First-principles data

[HSE] rutile tin dioxide (P42/mnm), +3% equibiaxial strain in (100), other strain components zero (remark: without LO-TO splitting): highest Γ-point phonon frequency = 707 1/cm; vs expt.: unstrained SnO2 (rutile, P42/mnm): highest zone-centre phonon 782 cm⁻¹ (single crystal, B2g, Raman active)
[vdW-DF3-opt1] zinc-blende ZnS, uniaxial [001] strain of +2%: volume per atom = 19.4 Å3/atom; vs expt.: unstrained ZnS (F-43m): volume 19.78 Å³/atom (diffraction)